compound & symmetry & case & expt. & method & remark & work function [eV] \\
\hline
rutile-type rhodium dioxide (001) & - & film thickness 7.8 Å & - & DFT-PBEsol & - & 5.5 \\
germanium telluride & - & film, in (100) orientation,, thickness of about 12 Å, with substitution of the outermost Ge by Sn & - & DFT (LDA) & doubtful & 3.7 \\
C54-titanium disilicide (100) & - & film thickness 6.0 Å & TiSi2 (Fddd): work function = 3.95 eV & DFT-PBE & - & 4.0 \\
PtNiGeSi & P21/m & (010) surface, 5.4 Å film & - & DFT-PBEsol & - & 4.7 \\
bcc tantalum (001) & - & film thickness 13.3 Å & work function = 4.15 eV (single crystal, (001) face) & DFT-PBE & - & 3.8 \\
LaCoSi & P4/nmm & (100) surface, 8.0 Å film & LaCoSi (P4/nmm): work function = 2.7 eV & optB86b-vdW & - & 3.2 \\
TiNiGe2 & Pmn21 & (110) surface, 9.8 Å film & - & DFT-PBE & - & 4.5 \\
AlGaTa2 (110) & Pmmm & film thickness 9.3 Å & - & DFT-PBE & - & 4.5 \\